Calculated properties

[HSE06] Pb3S2Se in Immm: calculated band gap = 0.83 eV
[HSE03+SOC] monoclinic Nb4Ru in C2/m, (100) face, 12.9-Å-thick slab: calculated band gap = 0.00 eV
[HSE06] cubic Y2RuCo in Fm-3m, (110) face, 9.4-Å-thick slab: calculated band gap = 0.00 eV
[HSE12] trigonal CoCuSnBi in P3m1, (11-20) face, 4.1-Å-thick slab: calculated band gap = 0.00 eV
[HSEsol] tetragonal Ba3Mg4La in P4/mmm, (110) face, 8.8-Å-thick slab: calculated band gap = 0.00 eV
[r2SCAN] CrAl2, film, in (001) orientation,, ~12 Å thick, outermost Al replaced by In: calculated band gap = 0.00 eV
[HSE06] hexagonal YPt2Ge in P63/mmc, (11-20) face, 10.8-Å-thick slab: calculated band gap = 0.00 eV
[BLYP] Li6P2Te7Se in Pm: calculated band gap = 0.68 eV
[HSE06] rhombohedral InSbTe2 in R-3m, (10-10) face, 3.8-Å-thick slab: calculated band gap = 0.00 eV
[HSE06+D3] monoclinic Bi4Se7S in Cm: calculated band gap = 1.36 eV
[HSE06] SrLaAu3 in Cmcm, (010) surface, 14.3 Å film: calculated band gap = 0.00 eV
[HSE03] monoclinic Sn4SSe7 in Cm: calculated band gap = 1.21 eV
[HSE06] SrPt2In3 in Cmcm, (110) surface, 13.5 Å film: calculated band gap = 0.00 eV
[r2SCAN] monoclinic lead hafnate in C2/m, (110) face, 7.5-Å-thick slab: calculated band gap = 3.28 eV; vs expt.: bulk PbHfO3 (perovskite, Pbam): band gap = 3.4 eV (optical measurement)
[M06-SX] tetragonal Ag3PSe4 in I-42m: calculated band gap = 1.47 eV
[r²SCAN+SOC] Nb2VAu in P4/mmm: calculated band gap = 0.00 eV
[PBEsol] RbSeS2 in P1: calculated band gap = 1.14 eV
[PBEsol] orthorhombic CoAl2TeO8 in Cmmm, (010) face, 9.5-Å-thick slab: calculated band gap = 0.00 eV
[HSE06] tetragonal Sn2GeSi in I-42d, (110) face, hydrogen-terminated film, 6.4 Å thick: calculated band gap = 1.81 eV
[PBEsol] Sr2V2O7, (110) film, about 12 Å thick (on the ordered crystal's own axes): calculated band gap = 3.39 eV
[HSE06] monoclinic Ta3Nb2W5 in P2/m, (110) face, 9.5-Å-thick slab: calculated band gap = 0.00 eV
[HSE06] hexagonal lanthanum lutetium oxide in P-6m2: calculated band gap = 3.21 eV; vs expt.: LaLuO3 (perovskite, Pnma): optical gap = 5.6 eV
[HISS] cubic Fr2NaInF6 in Fm-3m, (110) face, 9.5-Å-thick slab: calculated band gap = 7.76 eV
[PBEsol] LaYS2 in R-3m, (11-20) surface, 5.9 Å film: calculated band gap = 0.00 eV